Simulation summary

r2SCAN+rVV10 run on VNb4Rb5O15 (P1) finished: bulk modulus B0 = 62 GPa
r2SCAN+rVV10 run on Ta3As2Te2 (R-3m) finished: density = 10.62 g/cm3, cohesive energy of the solid = 5.63 eV atom⁻¹, density of states at the Fermi level = 0.39 per eV per atom
PBE linear response run on IrCoMnGe (F-43m), transition: Curie finished: Curie-Weiss temperature from linear response = 807 K, linear-response magnon bandwidth W = 518 meV, spin stiffness D from linear-response theory = 634 meV Å²
PBEsol against the same mixture run on VSrLiO4 (P2_1/c), compare: mixture finished: E(compound) − E(competing-phase mixture) in PBEsol = 13 meV/atom
DFT (PBE) run on A15 RhNb3 finished: bulk modulus B0 = 203 GPa
hybrid DFT (HSE06) run on Zr2ZnN2Cl4 (R-3m) finished: computed minimum direct energy gap = 3.22 eV
DD-r2SCANH with spin-orbit coupling run on ScCuSrS3 (Cmcm) finished: excess of the smallest direct bandgap over the fundamental bandgap at the DD-r2SCANH level = 0.23 eV
DFT (PBE) run on SrP2O3N2 (Pmn2_1) finished: average volume per atom = 14 Å^3/atom
r2SCAN+D4 run on I2O5 (C2) finished: magnetic moment per atom = 0.0 μB per atom
r2SCAN+rVV10 run on Y2Ca2S5 (Cmc2_1) finished: computed VBM–CBM gap = 1.7 eV
DFT (r2SCAN) run on Pt2AgO5 (C2/c) finished: formation energy per atom = -0.3 eV atom⁻¹
hybrid DFT (HSE06) run on CsRb2KS4 (P3m1) finished: computed VBM–CBM gap = 2.6 eV
r2SCAN fit to orders, mean field run on Rh2CoSe4 (Fd-3m), transition: Néel finished: molecular-field Néel point (fit to ordered spin states) = 459 K
DFT (r2SCAN) run on AlMgNaO3 (C2/m) finished: density = 3.63 g/cm3, energy relative to competing phases = 52 meV/atom, cohesive energy of the solid = 5.30 eV atom⁻¹
DD-r2SCANH with spin-orbit coupling run on Sr2SiO4 (P-3m1) finished: excess of the smallest direct bandgap over the fundamental bandgap at the DD-r2SCANH level = 0.00 eV
DFT (r2SCAN) run on Fe11Co3Ir2 (Pm-3m) finished: magnetovolume expansion = 12.02 %, magnetic deformation parameter (ΣM) = 2.27 %
HSE06, on the structure from r2SCAN run on Ga2CaN2 (P6_3/mmc) finished: optical dielectric constant ε∞ calculated with HSE06 = 6.65
r2SCAN+U run on Mn5Ba3O8 (P1) finished: average volume per atom = 16 Å^3/atom
DFT (r2SCAN) run on CuNa2Br4 (C2/m) finished: average volume per atom = 28 Å^3/atom
DFT (r2SCAN) run on Co4VTiSi2 (P4/mmm) finished: largest atomic magnetic moment = 1.21 Bohr magnetons, saturation magnetic polarisation Js = 0.64 T, magnitude of the spin polarisation of the Fermi-level density of states = 99 %, E(lowest non-FM order) − E(FM) = 51 meV per magnetic atom
HSEsol run on Cs3Sn3SiCl13 (P-3) finished: formation energy per atom = -1.4 eV atom⁻¹
PBE+U run on Co4La3CaO12 (Im-3) finished: average volume per atom = 12 Å^3/atom
r2SCAN+rVV10 run on MgAs4 (P41212) finished: average volume per atom = 23 Å^3/atom [measured: volume 22.91 Å³/atom (diffraction)]
r2SCAN+U run on VCr3Li2O8 (P4_332) finished: largest atomic magnetic moment = 2.38 Bohr magnetons, saturation magnetic polarisation Js = 0.00 T, E(lowest non-FM order) − E(FM) = -17.6 meV per magnetic atom
DFT (r2SCAN) run on BiGdTe (P4/nmm) finished: bulk modulus B0 = 60 GPa
DFT (r2SCAN) run on PtCs2I6 (Fm-3m) finished: computed minimum direct energy gap = 0.78 eV [measured: optical gap 1.3 eV (powder, UV-vis-NIR with integrating sphere)]
hybrid DFT (HSE06) run on Hf(CN2)2 (I4/mmm) finished: computed VBM–CBM gap = 1.5 eV
DFT (PBE) run on WHgO4 (C2/c) finished: computed minimum direct energy gap = 2.65 eV
DFT (r2SCAN) run on ScW2Re3B4 (Pmmm) finished: bulk modulus B0 = 318 GPa
hybrid DFT (HSE06) run on Al2InP3 (Cmc2_1) finished: average volume per atom = 22 Å^3/atom
DFT (r2SCAN) run on Pd2MnY (Fm-3m) finished: density = 8.07 g/cm3, cohesive energy of the solid = 4.54 eV atom⁻¹, density of states at the Fermi level = 0.489 per eV per atom
DFT (r2SCAN) run on GaTa4C3 (P3m1) finished: magnetic moment per atom = 0.0 μB per atom